r2SCAN predicts that ScAl$_5$ (Cmmm) has a shear modulus of 53.5 GPa, a Young's modulus of 134 GPa, a Poisson ratio of 0.25, a density of 2.96 g/cm³, a hydrostatic bulk modulus of 90.8 GPa and a universal anisotropy index of 0.42.

r2SCAN predicts that MnAu5 (Cmmm) has a shear modulus of 23.6 GPa, a Young's modulus of 67.1 GPa, a Poisson ratio of 0.42, a density of 16.7 g/cm³, a hydrostatic bulk modulus of 143 GPa and a universal anisotropy index of 0.66.

r2SCAN predicts that RuCu$_4$Zn$_5$ (Pmmm) has a shear modulus of 42.7 GPa, a Young's modulus of 117 GPa, a Poisson ratio of 0.37, a density of 8.96 g/cm³, a hydrostatic bulk modulus of 145 GPa and a universal anisotropy index of 15.

r²SCAN+U gives Sr$_2$ZrVO$_6$ (P2$_1$/c) a shear modulus of 80.3 GPa, a Young's modulus of 208 GPa, a Poisson ratio of 0.30, a density of 5.41 g/cm³, a hydrostatic bulk modulus of 171 GPa and a universal anisotropy index of 0.07.

r2SCAN predicts that InTi3N2 (P63/mmc) has a shear modulus of 119 GPa, a Young's modulus of 292 GPa, a Poisson ratio of 0.23, a density of 6.25 g/cm³, a hydrostatic bulk modulus of 179 GPa and a universal anisotropy index of 0.06.

r2SCAN predicts that SrTiRh (P4/nmm) has a shear modulus of 12.3 GPa, a Young's modulus of 32.2 GPa, a Poisson ratio of 0.31, a density of 5.00 g/cm³, a hydrostatic bulk modulus of 17.4 GPa and a universal anisotropy index of 4.7.

r2SCAN predicts that NbV$_4$Sn (F-43m) has a shear modulus of 46.3 GPa, a Young's modulus of 127 GPa, a Poisson ratio of 0.38, a density of 7.53 g/cm³, a hydrostatic bulk modulus of 170 GPa and a universal anisotropy index of 0.32.

r2SCAN gives Sc$_3$Cu$_4$Ga$_7$ (C2/m) a shear modulus of 62.2 GPa, a Young's modulus of 156 GPa, a Poisson ratio of 0.26, a density of 6.65 g/cm³, a hydrostatic bulk modulus of 106 GPa and a universal anisotropy index of 0.23.

r2SCAN gives Nb$_5$RhIr$_4$ (P4/mmm) a shear modulus of 104 GPa, a Young's modulus of 275 GPa, a Poisson ratio of 0.33, a density of 14 g/cm³, a hydrostatic bulk modulus of 267 GPa and a universal anisotropy index of 0.99.

r2SCAN predicts that epsilon-Cu$_3$Sn (Cmcm) has a shear modulus of 45.6 GPa, a Young's modulus of 122 GPa, a Poisson ratio of 0.34, a density of 9.15 g/cm³, a hydrostatic bulk modulus of 123 GPa and a universal anisotropy index of 0.28. As measured, Cu3Sn (Pmmn) has a shear modulus of 41.69 GPa (293 K, from Young's modulus and Poisson's ratio measured in compression) and a bulk modulus of 113.8 GPa (ultrasonic pulse-echo). As measured, Cu3Sn (orthorhombic Cu3Ti type, Pmmn) has a density of 8.9 g/cm³. As measured, Cu3Sn (phase not stated) has a Young's modulus of 132 GPa and a Poisson's ratio of 0.299 (298 K).

r²SCAN+rVV10 predicts that Sr$_3$GeS$_4$ (Pmm2) has a shear modulus of 30.0 GPa, a Young's modulus of 75.1 GPa, a Poisson ratio of 0.25, a density of 3.72 g/cm³, a hydrostatic bulk modulus of 50.9 GPa and a universal anisotropy index of 0.98.

r²SCAN+rVV10 predicts that RbHg3Br7 (C2/m) has a shear modulus of 7.2 GPa, a Young's modulus of 18.5 GPa, a Poisson ratio of 0.29, a density of 5.93 g/cm³, a hydrostatic bulk modulus of 13.8 GPa and a universal anisotropy index of 1.1.

r2SCAN gives Lu$_6$FeSb$_2$ (P-62m) a shear modulus of 43.7 GPa, a Young's modulus of 108 GPa, a Poisson ratio of 0.24, a density of 9.94 g/cm³, a hydrostatic bulk modulus of 68.9 GPa and a universal anisotropy index of 0.32.

r2SCAN gives YMn2C2 (Fddd, No. 70) a shear modulus of 75.1 GPa, a Young's modulus of 190 GPa, a Poisson ratio of 0.26, a density of 6.21 g/cm³, a hydrostatic bulk modulus of 134 GPa and a universal anisotropy index of 0.24.

r2SCAN gives Sc2AgAl2 (P4/mbm) a shear modulus of 49.5 GPa, a Young's modulus of 124 GPa, a Poisson ratio of 0.25, a density of 4.26 g/cm³, a hydrostatic bulk modulus of 83.8 GPa and a universal anisotropy index of 0.69.

r2SCAN gives Sc$_4$NSe$_3$ (Cmmm) a shear modulus of 67.0 GPa, a Young's modulus of 165 GPa, a Poisson ratio of 0.23, a density of 4.95 g/cm³, a hydrostatic bulk modulus of 102 GPa and a universal anisotropy index of 0.19.

r2SCAN gives Cu$_5$AgP (P4/mmm) a shear modulus of 33.8 GPa, a Young's modulus of 93.5 GPa, a Poisson ratio of 0.38, a density of 8.21 g/cm³, a hydrostatic bulk modulus of 135 GPa and a universal anisotropy index of 0.22.

r²SCAN+rVV10 predicts that BaSrHgSb$_2$ (Cmc2$_1$) has a shear modulus of 20.3 GPa, a Young's modulus of 51.0 GPa, a Poisson ratio of 0.26, a density of 6.40 g/cm³, a hydrostatic bulk modulus of 32.8 GPa and a universal anisotropy index of 0.95.

r2SCAN predicts that La$_4$Ag$_3$Ga (P4/mmm) has a shear modulus of 18.9 GPa, a Young's modulus of 50.9 GPa, a Poisson ratio of 0.34, a density of 7.15 g/cm³, a hydrostatic bulk modulus of 54.4 GPa and a universal anisotropy index of 0.69.

r2SCAN predicts that Y$_4$CuSeS$_2$ (P2/m) has a shear modulus of 41.3 GPa, a Young's modulus of 106 GPa, a Poisson ratio of 0.28, a density of 5.21 g/cm³, a hydrostatic bulk modulus of 81.3 GPa and a universal anisotropy index of 1.3.

r2SCAN predicts that ZnAl2Se4 (P-42m) has a shear modulus of 29.3 GPa, a Young's modulus of 73.7 GPa, a Poisson ratio of 0.26, a density of 4.31 g/cm³, a hydrostatic bulk modulus of 50.1 GPa and a universal anisotropy index of 1.0. In the lab, ZnAl2Se4 (chalcopyrite type, I-4) shows a density of 4.37 g/cm³. In the lab, ZnAl2Se4 (defect chalcopyrite, I-4) shows a bulk modulus of 43.7 GPa (second-order Birch-Murnaghan fit, high-pressure X-ray diffraction).

r2SCAN gives BaPdPtSn (R3m) a shear modulus of 25.4 GPa, a Young's modulus of 67.5 GPa, a Poisson ratio of 0.33, a density of 8.94 g/cm³, a hydrostatic bulk modulus of 62.6 GPa and a universal anisotropy index of 1.2.

r2SCAN predicts that CaAg4Ge2 (Cmmm) has a shear modulus of 27.5 GPa, a Young's modulus of 73.9 GPa, a Poisson ratio of 0.34, a density of 7.49 g/cm³, a hydrostatic bulk modulus of 76.9 GPa and a universal anisotropy index of 0.67.

r2SCAN gives Zr$_3$O$_3$N$_2$ (Cm) a shear modulus of 72.6 GPa, a Young's modulus of 193 GPa, a Poisson ratio of 0.33, a density of 5.06 g/cm³, a hydrostatic bulk modulus of 184 GPa and a universal anisotropy index of 0.97.

r²SCAN+rVV10 gives ordered Ba$_{0.8}$Ca$_{0.2}$Se (R-3m) a shear modulus of 24.7 GPa, a Young's modulus of 62.1 GPa, a Poisson ratio of 0.26, a density of 4.82 g/cm³, a hydrostatic bulk modulus of 42.6 GPa and a universal anisotropy index of 0.96.

r2SCAN gives La$_2$Pd$_3$AuGa$_4$ (P-4m2) a shear modulus of 18.1 GPa, a Young's modulus of 51.4 GPa, a Poisson ratio of 0.42, a density of 8.94 g/cm³, a hydrostatic bulk modulus of 106 GPa and a universal anisotropy index of 6.8.

r2SCAN predicts that BaSr3Ca8 (Cm) has a shear modulus of 7.2 GPa, a Young's modulus of 18.5 GPa, a Poisson ratio of 0.29, a density of 2.08 g/cm³, a hydrostatic bulk modulus of 14.8 GPa and a universal anisotropy index of 3.8.

r2SCAN predicts that SrInN (P4/nmm) has a shear modulus of 41.6 GPa, a Young's modulus of 103 GPa, a Poisson ratio of 0.23, a density of 5.75 g/cm³, a hydrostatic bulk modulus of 63.4 GPa and a universal anisotropy index of 0.19.

r2SCAN gives Y$_2$MnIr$_3$Si$_4$ (P-4m2) a shear modulus of 54.7 GPa, a Young's modulus of 147 GPa, a Poisson ratio of 0.35, a density of 9.18 g/cm³, a hydrostatic bulk modulus of 161 GPa and a universal anisotropy index of 0.24.

r2SCAN gives GdRuO$_4$ (P-1) a shear modulus of 68.7 GPa, a Young's modulus of 181 GPa, a Poisson ratio of 0.32, a density of 7.27 g/cm³, a hydrostatic bulk modulus of 160 GPa and a universal anisotropy index of 0.91.

r2SCAN gives Ru3IrGa4 (Pmmm) a shear modulus of 103 GPa, a Young's modulus of 269 GPa, a Poisson ratio of 0.31, a density of 11.9 g/cm³, a hydrostatic bulk modulus of 231 GPa and a universal anisotropy index of 0.09.

r2SCAN gives Zr$_3$CAs (Cmcm) a shear modulus of 97.8 GPa, a Young's modulus of 243 GPa, a Poisson ratio of 0.24, a density of 6.93 g/cm³, a hydrostatic bulk modulus of 156 GPa and a universal anisotropy index of 0.35.